Computed values

When a neutral oxygen interstitial (Oᵢ) in copper tin oxide (Cu₆SnO₈) [Fm3̄m, No. 225] (30-atom simulation cell) is calculated with MS-B86bl, the density of states within about 0.4 eV of the Fermi level is 0.525 states/eV per atom.

When As₄CdSi₂Zn [I4̄, No. 82] is calculated with DFT (LDA), the hole mass (harmonic mean over directions) is 0.164 m_e and the energy of mixing from ZnSiAs2 and CdSiAs2 in the I-42d structure is 8.579 meV/atom.

When CuDyOSe(101) surface [P4/nmm, No. 129] (3.5-Å-thick slab) is calculated with DFT-PBEsol (remark: not the ground state; doubtful), the density of states within about 0.2 eV of the Fermi level is 1.733 states/eV per atom.

We ran r²SCAN+rVV10 on iridium-site manganese (Mn_{Ir}) in intermetallic Mg₄IrPtSn₂ [P6̄m2, No. 187] (1/4 substitution) (remark: doubtful) and found that its net spin moment of the cell is 2.794 μB.

When Pb2Sn2HgS5 [Cm] is calculated with DFT-HSE06, the calculated smallest direct gap is 1.034 eV.

When a neutral Sr vacancy in Sr3La3ScSe8 [R-3m] (30-atom cell, from the pure elements) is calculated with PET-OMAD-S (machine-learned potential), the defect formation energy is 2.46 eV.

We ran r²SCAN+D3(BJ) on a 2D slab of hafnium titanium telluride (Hf₂TiTe₆) [R3̄, No. 148] (1 ML) and found that its cleavage energy is 0.37 J/m2.

We ran TASK on gallium-site mercury (Hg_{Ga}) in indium gallium selenide (In₃GaSe₄) [Pmm2, No. 25] (1/4 substitution) (remark: doubtful: the moment doesn't fit the electron count, so bands are partly filled on this k-mesh) and found that its net spin moment of the cell is 0.555 μB and its largest spin moment on one atom is 0.029 μB.

We ran SOGGA on Co₄MoRhRuTa [Amm2, No. 38] and found that its density of states within about 0.4 eV of the Fermi level is 0.907 states/eV per atom and its energy of mixing from TaMoRuCo5 and TaMoRuRh5 in the Amm2 structure is 0.232 meV/atom.

We ran DD-RSH-CAM on Sn substituting for Ga in chalcopyrite CuGaS2 [I-42d] (1 in 8) and found that its calculated gap between filled and empty levels is 0.000 eV.

As measured, undoped ZnSnAs2 (I-42d) has a band gap of 0.75 eV. We ran DFT-HSE06 on zinc-site tungsten (W_{Zn}) in chalcopyrite zinc tin arsenide (with 10% tungsten) and found that its calculated widest gap near the Fermi level is 0.489 eV and its calculated gap between filled and empty levels is 0.364 eV.

We ran DFT-r2SCAN on intermetallic PdNiSn₄(010) surface [P2₁/c, No. 14] (10.4-Å-thick slab) and found that its mean distance to the nearest neighbour is 2.588 Å, its distance between the film's outermost nuclei is 9.038 Å and its shortest distance between two atoms is 2.512 Å.